Task: estimate the PBE result for SnSi4 (R3m) (remark: doubtful: so small a gap may close between the k-points).
Answer: calculated energy gap 0.05 eV

Q: What does SCAN give for ordered ThPSe0.5S0.5 (P21/m, monoclinic) (at 3 gigapascals)?
A: The calculated energy gap is 0.00 eV.

Q: What does HSEsol give for ordered Cd0.5Zn0.5O (P3m1, trigonal) (same cell size and shape as MgZnO2)?
A: The calculated energy gap is 1.43 eV.

Q: What does PBE give for CsSb2Se6 (Fd-3m, cubic) (at 3 gigapascals)?
A: The calculated energy gap is 0.00 eV.

Q: What does r2SCAN give for Fe4TeSeO12 (Cmmm)?
A: The calculated energy gap is 0.00 eV.

Task: estimate the HSEsol result for wurtzite MgO (P63mc, hexagonal) (strained +1.8% in shear between [1-100] and [0001]).
Answer: calculated energy gap 4.89 eV
Experiment gives unstrained MgO (rocksalt, Fm-3m) a band gap of 7.5 eV (direct).

Q: What does r2SCAN give for SnSi2O6 (C222, orthorhombic) (+3% (001) biaxial strain)?
A: The calculated energy gap is 3.91 eV.

Q: What does HSE06@PBE give for AlGaInAs3 (P3m1, trigonal) (same cell size and shape as InGaAlP3)?
A: The calculated energy gap is 1.32 eV.

Q: What does PBEsol give for ordered Ba0.5Sr0.5HfO3 (P4/mmm, tetragonal) (-1.5% (001) biaxial strain)?
A: The calculated energy gap is 3.58 eV.

Q: What does HSE06 give for a two-dimensional (2D) nanosheet of SnBi2CdS6?
A: The calculated energy gap is 1.60 eV.

Q: What does HSE03 give for HgZnSTe (R3m)?
A: The calculated energy gap is 0.00 eV.

Q: What does GW (G0W0 from PBE) give for 3C-SiC (F-43m) (+1% biaxial strain in the (111) plane)?
A: The calculated energy gap is 2.15 eV.
In experiments on unstrained SiC (3C, F-43m), the band gap is 2.2 eV (298 K).

Q: What does HSE06 give for B3 TiC?
A: The calculated energy gap is 1.10 eV.

Q: What does PBEsol give for ScTaO4 (P-4m2) (at 2.5 GPa)?
A: The calculated energy gap is 2.48 eV.

Task: estimate the LDA result for K2S2O4ClF (Pm, monoclinic) (uniaxial strain ∥ [100]: -2%).
Answer: calculated energy gap 1.64 eV

Task: estimate the PBEsol result for rock-salt HfC (Fm-3m, cubic) (+1% (110) biaxial strain).
Answer: calculated energy gap 0.00 eV

Q: What does r2SCAN give for SnZrPbBaO6 (P4mm, tetragonal) (at 5 gigapascals)?
A: The calculated energy gap is 3.47 eV.

Q: What does GW (G0W0 from LDA) give for h-BN (P63/mmc, hexagonal) (-2% (0001) biaxial strain)?
A: The calculated energy gap is 5.14 eV.
Experimentally, unstrained BN (hexagonal, P63/mmc) has a band gap of 6.4 eV (approximate).

Task: estimate the HSE06 result for AlN (same cell size and shape as GaN).
Answer: calculated energy gap 4.85 eV
Measurements on unstrained AlN (adamantine, P63mc) find a band gap of 6.2 eV (300 K).

Task: estimate the PBE0@PBE result for LiO3Cl (Pnma).
Answer: calculated energy gap 7.39 eV

Task: estimate the LDA result for GaP (R-3m, rhombohedral) (-1.5% (0001) biaxial strain).
Answer: calculated energy gap 0.47 eV
Measurements on GaP (phase not stated) find a band gap of 2.26 eV (indirect, p-type).

Q: What does LDA give for SnAl2SrO6 (R32, rhombohedral)?
A: The calculated energy gap is 0.67 eV.

Q: What does r2SCAN give for Cu3NbSe3S (R3m) (+2% biaxial strain in the (11-20) plane)?
A: The calculated energy gap is 1.54 eV.

Task: estimate the PBEsol result for TiNiSi2 (P4/mmm) (+1.5% biaxial strain in the (110) plane).
Answer: calculated energy gap 0.00 eV

Q: What does HSE06 give for cubic SrTiO3 (Pm-3m)?
A: The calculated energy gap is 3.36 eV.
Measurements on it find a band gap of 3.2 eV (bulk).

Task: estimate the PBE0 result for BiLi3 (P63/mmc, hexagonal).
Answer: calculated energy gap 1.54 eV
When BiLi3 (Fm-3m) is measured, the band gap is 0.7 eV (thermal gap).

Q: What does HSE06@PBE give for ZnSnO3 (C2/m) (+3% uniaxial strain along [001])?
A: The calculated energy gap is 2.41 eV.
In experiments on unstrained ZnSnO3 (R-3), the band gap is 3.7 eV (powder, optical absorption).

Task: estimate the revPBE result for wurtzite CdTe (P63mc, hexagonal).
Answer: calculated energy gap 0.60 eV
In the lab, CdTe (P63mc) shows a band gap of 1.47 eV (film, UV-Vis absorption).

Q: What does PBEsol give for ordered Cd0.5Zn0.5S0.75Se0.25 (Pm, monoclinic)?
A: The calculated energy gap is 0.75 eV.

Task: estimate the PBE result for RbYCdN2 (P-4m2).
Answer: calculated energy gap 0.17 eV

Q: What does HSE06 give for Zn4MgCaAs4 (P2/m, monoclinic)?
A: The calculated energy gap is 0.76 eV.

Q: What does GLLB-SC give for ordered PbZr0.5Ti0.5O3 (P4mm, tetragonal) (uniaxial strain ∥ [001]: -2%)?
A: The calculated energy gap is 4.22 eV.